DFT results

compound, method, "max. ΔG_pbx per Co atom (pH 0, −0.2 to 0.2 V) [eV]"
marcasite-type CoSe2, "derived from a Pourbaix diagram (r2SCAN, with tabulated energies of ions and oxides)", 0.67